triclinic C₆H₇FO₃ in P1 (pressurized to 1 GPa) was studied in r²SCAN+D3(BJ), where its calculated direct gap E_g,dir equals 5.534 eV. Within LMBJ, rhombohedral Al₆Si₅ in R3̄c is found to have a calculated direct gap E_g,dir of 1.045 eV. Within HSE06+D3(BJ), triclinic C₁₁H₂₀N₂O₃ in P1 is found to have a calculated energy gap of 6.36 eV. Within r²SCAN, orthorhombic AgAlTe₂ in Fdd2 is found to have a mean atomic volume of 30.7 Å^3/atom. In the lab, AgAlTe2 (I-42d) shows a volume of 29.31 Å³/atom (diffraction). Co4PtPdNi2 in Cmmm (at 10 GPa) was studied in GGA-PBEsol, where its bulk modulus equals 280 GPa. tetragonal K₂TeO₂F₄ in I4/m (keeping the Rb₂TeO₂F₄ lattice) was studied in SevenNet-l3i5 (machine-learned potential), where its C44 equals 4.30 GPa, its Voigt-Reuss-Hill Poisson ratio ν_VRH equals 0.196, its longitudinal acoustic velocity (polycrystalline average) equals 2.179 km s⁻¹, its transverse acoustic velocity v_T in polycrystalline form equals 1.340 km s⁻¹ and its θ_D from the mean sound velocity equals 160.1 K. tetragonal LaZn₃Al in I4mm (pressurized to 8 GPa) was studied in r²SCAN, where its calculated energy gap equals 0.00 eV. triclinic Zr₃VSi₄C₈ in P1 was studied in GGA-PBEsol, where its ΔE_f equals -0.03 eV/atom. tetragonal Be₂SnPbP₄ in I4̄ was studied in r²SCAN, where its ΔE_f equals -0.19 eV/atom. hexagonal Ti₂Sn in P6₃/mmc ((101̄0)-plane biaxial strain: +2.4%) was studied in r²SCAN, where its near-Fermi-level density of states (DOS, window half-width ≈ 0.2 eV) equals 0.554 states/eV per atom, its strain energy per atom equals 14.70 meV/atom and its ⟨σ_∥⟩ (tension positive) equals 5.085 GPa. Within GGA-PBEsol, tetragonal YC₂ in I4/mmm is found to have a near-Fermi-level density of states (DOS, window half-width ≈ 0.2 eV) of 0.247 states/eV per atom and a mean Fermi speed of 9.546 10⁵ m/s. Within PET-OMAD-S (machine-learned potential), monoclinic In₂Al₄AsPSb₄ in Cm is found to have a ΔE_f of -0.13 eV/atom.